Simulation summary

A slab model of the (0001) surface of Sb (ca. 7 Å thick, outermost antimony exchanged for bismuth) was studied in revPBE, where its calculated Eg^dir equals 0.494 eV.

Within PBEsol, neutral O_i in wurtzite SZn (space group P6_3mc) (in the zinc-rich limit, using a cell of 36 atoms) is found to have a defect formation energy of 0.2 eV.

A (110) slab of cubic AgCuNiSn (space group F-43m) (4.4 Å thick film) was studied in LDA, where its DOS near EF (about ±0.2 eV) equals 0.599 states/eV per atom.

Within PBEsol, the (11-20) surface of ZrCrCN (space group P3m1) (7.6 Å film) is found to have a magnetic moment of 0.1 μ_B/atom.

alpha-O3W (space group P4/nmm) was studied in r²SCAN, where its heat of formation equals -2.3 eV atom⁻¹. In experiments on O3W (P21/c), the formation enthalpy is -842.9 kJ/mol.

Within r²SCAN+rVV10, Ni3Ti-type HfPt3 is found to have a DOS near EF (about ±0.4 eV) of 0.185 states/eV per atom.

Within PBEsol, a (110) slab of cubic AgLi2Pb (space group F-43m) (4.7 Å thick film) is found to have a surface energy σ of 0.7 J/m2.

Within PBE, CdMnTe2 (space group Cmmm) is found to have a unit cell dimension a of 8.460 Å, a lattice parameter b of 11.99 Å and a c of 4.199 Å.

A (110) slab of CsCl-type FeRh (17.0 Å thick film) was studied in optB88-vdW, where its magnetic moment equals 2.1 μ_B/atom.

tetragonal HfO4Ti (space group I4_1md) was studied in PBE (remark: doubtful: the cell and its end members may not have kept one structure), where its formation energy referenced to the P42/mnm phases of TiO2 and HfO2 equals 18.73 meV per atom.

Within PBE, rhombohedral GaInO3 (space group R32) is found to have a highest Gamma-point phonon wavenumber of the calculated cell of 598.0 cm⁻¹.

Within r²SCAN, a neutral Se vacancy in a sheet of ZrSSe (36-atom cell, from the pure elements) is found to have a defect formation energy of 3.0 eV.

A neutral Ti-on-Nb antisite in Ti5Nb (space group P6/mmm) (36-atom cell, Ti-rich) was studied in PET-MAD-S 1.6 (machine-learned potential), where its defect formation energy equals -0.1 eV.

A (110) slab of tetragonal InN2Y (space group P4/mmm) (9.5 Å thick film) was studied in MACE-MPA-0 (machine-learned potential), where its surface energy σ equals 0.8 J/m2.

Al substituting for Ga in Li2AuGa (space group F-43m) (1 in 8) was studied in LDA, where its DOS near EF (about ±0.4 eV) equals 0.304 states/eV per atom.

Within LDA, monoclinic GeSe2Sn (space group P2_1/m) (remark: doubtful: it includes the strain energy of another functional's geometry) is found to have a heat of formation of -0.3 eV atom⁻¹.

Within HSE06@PBE, B3 OZn is found to have a calculated largest gap near EF of 2.470 eV and a calculated highest occupied to lowest unoccupied eigenvalue gap of 2.470 eV. When OZn (F-43m) is measured, the band gap is 3.27 eV (zinc blende).

A (100) slab of orthorhombic CGeSi2 (space group Pmn2_1) (9.7 Å thick film) was studied in LDA (remark: doubtful: it includes the strain energy of another functional's geometry), where its surface energy σ equals 0.8 J/m2.

A neutral Ge vacancy in GeSiO4 (space group P2/c) (24-atom cell) was studied in PBE+D3, where its net spin magnetisation per cell equals 4 Bohr magnetons and its maximum local spin moment equals 0.548 Bohr magnetons.

A (010) slab of monoclinic AlGaInP3 (space group Cm) (3.9 Å thick film) was studied in PBEsol, where its avg. NN distance rNN equals 2.327 Å, its distance between the top and bottom atomic planes of the slab equals 2.445 Å and its minimum atomic pair distance r_min equals 2.282 Å.

Within PBEsol, Sr2Ca2SnGe (space group Pmn21) is found to have a mean separation ⟨d⟩ between germanium and its 9 closest neighbors of 3.321 Å.

Ni4InSb (space group P-6m2) was studied in LDA, where its DOS near EF (about ±0.2 eV) equals 0.611 states/eV per atom.

Within PBE, neutral V_C (site 2 of 5) in rhombohedral C5PbSi4 (space group R3m) (simulation box of 30 atoms) is found to have a calculated highest occupied to lowest unoccupied eigenvalue gap of 0.000 eV.

Within PET-OMAD-S (machine-learned potential), monoclinic Al2GeSiY2 (space group C2/m) is found to have a heat of formation of -0.7 eV atom⁻¹.

Within r²SCAN, the (110) surface of half-Heusler YNiBi (space group F-43m) (9.0 Å film) is found to have a surface energy σ of 1.2 J/m2.

Within PBE, orthorhombic Ca2GaSn (space group Amm2) is found to have a DOS near EF (about ±0.2 eV) of 0.323 states/eV per atom and an avg. Fermi velocity vF of 4.380 10⁵ m/s.

Cl_Se (next to 3 Nb) in trigonal NbS2Se2W (space group P3m1) (25% Cl-doped) was studied in PBE+D3(BJ), where its DOS near EF (about ±0.4 eV) equals 0.198 states/eV per atom.

B substituting for Al in InGaAlAs3 (space group P3m1) (1 in 4) was studied in HSE06, where its calculated largest gap near EF equals 0.712 eV and its calculated highest occupied to lowest unoccupied eigenvalue gap equals 0.712 eV.

Within PBE, a neutral N vacancy (site 6 of 6) in GaIn5N6 (space group P3m1) (36-atom cell) is found to have an average nearest-neighbor outward relaxation at the defect site of 0.078 Å and a maximum host-atom displacement of 0.331 Å.

Within optB88-vdW, a (110) slab of half-Heusler GePtTi (space group F-43m) (12.5 Å thick film) (remark: doubtful: it includes the strain energy of another functional's geometry) is found to have a surface energy σ of 2.1 J/m2.

zinc-blende GaP (space group F-43m) was studied in PBEsol, where its average volume per atom equals 20 Å³ per atom. Experimentally, it has a volume of 20.24 Å³/atom (diffraction).

Within MACE-MPA-0 (machine-learned potential), the (001) surface of CoS2 (space group Pa-3) (8.1 Å film) is found to have a surface energy σ of 0.4 J/m2.